{"compound": "PtAg3", "space_group": "Pm-3m", "system": "(311) face, 3.6 Å film", "method": "DFT (PBEsol)", "remark": "doubtful", "mean density of states in a window of roughly ±0.2 eV centred on EF [states/eV per atom]": 0.401}
{"compound": "Mg7In", "space_group": "P-6m2", "method": "mBEEF", "remark": "doubtful: it includes the strain energy of another functional's geometry", "formation energy per atom [eV atom⁻¹]": -0.1}
{"compound": "LaOH", "space_group": "R-3m", "system": "(11-20) face, 8.0 Å film", "method": "HISS", "theoretical E_gap [eV]": 4.1}
{"compound": "Ca3PdGa3Ge2", "space_group": "P-62m", "system": "(10-10) face, 17.9 Å film", "method": "DFT (PBEsol)", "surface formation energy [J/m²]": 1.0}
{"compound": "InGa3Al4Se8", "space_group": "P3m1", "system": "neutral Ga_{Se} (site 5 of 8), 48-atom cell", "method": "r2SCAN+D4", "theoretical maximum gap around the Fermi energy [eV]": 0.416, "theoretical HOMO-LUMO gap [eV]": 0.000}
{"compound": "Y2O2BrI", "space_group": "P4mm", "system": "sheet, 1 layer", "method": "HSE06+D3", "theoretical Eg (direct) [eV]": 4.949, "hole conductivity effective mass (directional harmonic mean) [m₀]": 0.461}
{"compound": "BiNbO4", "space_group": "Cmc21", "measured": "BiNbO4 (Pnna): highest zone-centre phonon = 894 cm⁻¹ (powder, Raman scattering at room temperature)", "method": "SevenNet-0 (machine-learned potential)", "remark": "without LO-TO splitting", "ω_max(Γ) [cm-1]": 823}
{"compound": "Ti3Ir2Zn3", "space_group": "P-62m", "system": "neutral Ir_{Ti}, 24-atom cell", "method": "hybrid DFT (HSE06)", "mean density of states in a window of roughly ±0.4 eV centred on EF [states/eV per atom]": 0.408}
{"compound": "CoTeMoO6", "space_group": "P21212", "system": "free-standing 2D crystal, 1 layer", "method": "r2SCAN+rVV10", "remark": "not the ground state", "ionization energy [eV]": 6.5}
{"compound": "MnCu4ZnAl2", "space_group": "P4/mmm", "system": "Cd substituting for Al (next to 8 Cu and 4 Mn), 1 in 8", "method": "DFT (PBEsol)", "mean density of states in a window of roughly ±0.4 eV centred on EF [states/eV per atom]": 0.390, "degree of spin polarisation around EF [%]": -24.00, "net spin magnetisation per cell [μB]": 13.07, "max. atomic spin moment ms [μB]": 3.275}
{"compound": "CsClF2", "space_group": "Pnnm", "method": "r2SCAN+D3(BJ)-ATM", "remark": "doubtful: it relaxed to a cell whose proportions differ from the given one's by over 8%", "formation energy per atom [eV atom⁻¹]": -1.9}
{"compound": "GaBAs2", "space_group": "P3m1", "system": "neutral V_{As} (next to 3 B and 1 Ga), 36-atom cell", "method": "DFT (r2SCAN)", "average outward breathing displacement of the defect's nearest neighbours [Å]": -0.649, "largest atomic shift in the host crystal [Å]": 2.657}
{"compound": "Sr2NiCuP2", "space_group": "P-6m2", "system": "(11-20) surface, 5.9 Å film", "method": "hybrid DFT (HSE06)", "theoretical E_gap [eV]": 0.0}
{"compound": "Pt4Ag", "space_group": "R-3m", "system": "neutral Pt vacancy (next to 3 Ag and 9 Pt), 35-atom cell, Ag-rich", "method": "vdW-DF2", "remark": "doubtful: it includes the strain energy of another functional's geometry", "E_f [eV]": -0.3}
{"compound": "Ag2HgSnSe4", "space_group": "Pmn21", "system": "In_{Ag}, 1 in 8", "method": "DFT (PBEsol)", "remark": "doubtful", "ΔE_sub [eV]": 0.1}
{"compound": "elemental tin (Sn)", "system": "(110)-oriented film, about 8 Å thick", "method": "BLYP", "electron work function [eV]": 3.8}
{"compound": "rhombohedral Sb", "space_group": "R-3m", "measured": "Sb (amorphous): band gap = 0.1 eV", "method": "hybrid DFT (HSE06)", "theoretical E_gap [eV]": 0.0}
{"compound": "CsAgBr2", "space_group": "P4/nmm", "system": "(001) face, 10.1 Å film", "method": "DFT-LDA", "ionization energy [eV]": 5.2}
{"compound": "CuTi2Te4", "space_group": "I41/amd", "method": "DFT (r2SCAN)", "mean density of states in a window of roughly ±0.4 eV centred on EF [states/eV per atom]": 0.493, "degree of spin polarisation around EF [%]": 69.98, "max. atomic spin moment ms [μB]": 0.613}
{"compound": "Sc4C3", "space_group": "I-43d", "system": "Pb_{Sc}, 1 in 16", "method": "DFT (PBEsol)", "remark": "doubtful: the moment doesn't fit the electron count, so bands are partly filled on this k-mesh", "theoretical maximum gap around the Fermi energy [eV]": 0.454, "theoretical HOMO-LUMO gap [eV]": 0.000}
{"compound": "Ir2ZnGa", "space_group": "Fm-3m", "system": "In_{Ga}, 1 in 8", "method": "r2SCAN+rVV10", "ΔE_sub [eV]": 1.1}
{"compound": "Ru5Co", "space_group": "P-3m1", "system": "Ag_{Ru} (site 5 of 5), 10% Ag", "method": "DFT (PBEsol)", "remark": "doubtful", "mean density of states in a window of roughly ±0.4 eV centred on EF [states/eV per atom]": 0.924, "net spin magnetisation per cell [μB]": 2.282, "max. atomic spin moment ms [μB]": 1.226}
{"compound": "K2LiBP2", "space_group": "C2/m", "method": "AM05", "formation energy per atom [eV atom⁻¹]": -0.4}
{"compound": "MgHf2O5", "space_group": "Cmcm", "method": "DFT (PBEsol)", "electron effective mass m* [m₀]": 0.48}
{"compound": "Pd8InAl2", "space_group": "C2/m", "system": "(100) face, 6.4 Å film", "method": "DFT (r2SCAN)", "mean NN distance [Å]": 2.535, "distance between the top and bottom atomic planes of the slab [Å]": 5.002, "shortest interatomic distance [Å]": 2.405}
{"compound": "YBO2Se", "space_group": "Cmc21", "system": "(100) face, 11.2 Å film", "method": "DFT-LDA", "theoretical Eg (direct) [eV]": 2.762}
{"compound": "Zr3TiO8", "space_group": "P-43m", "system": "Bi substituting for Ti, 1 in 4", "method": "r2SCAN+D3(BJ)", "theoretical maximum gap around the Fermi energy [eV]": 1.728, "theoretical HOMO-LUMO gap [eV]": 0.580}
{"compound": "CaLaCuGa", "system": "(110)-oriented film, about 10 Å thick, with Mg for the outermost Ca", "method": "hybrid DFT (HSE06)", "electron work function [eV]": 3.3}
{"compound": "Sc6Ru5Ge", "space_group": "Immm", "system": "(001) face, 20.2 Å film", "method": "optB88-vdW", "mean density of states in a window of roughly ±0.2 eV centred on EF [states/eV per atom]": 0.637}
{"compound": "Pb3SnSe4", "space_group": "P-1", "system": "neutral Sn-on-Se antisite (next to 5 Pb and 1 Sn), 32-atom cell", "method": "r2SCAN+rVV10", "theoretical HOMO-LUMO gap [eV]": 0.000}
{"compound": "TlAgMnSnBr6", "space_group": "R3", "method": "PBEsol+DMFT", "largest screened d-shell local moment in the paramagnetic phase [μB]": 4.838, "instantaneous d-shell moment (maximum over sites) [μB]": 4.855}
{"compound": "BaSr2CrF8", "space_group": "P-1", "system": "(110) face, 7.1 Å film", "method": "hybrid DFT (HSE06)", "theoretical E_gap [eV]": 4.7}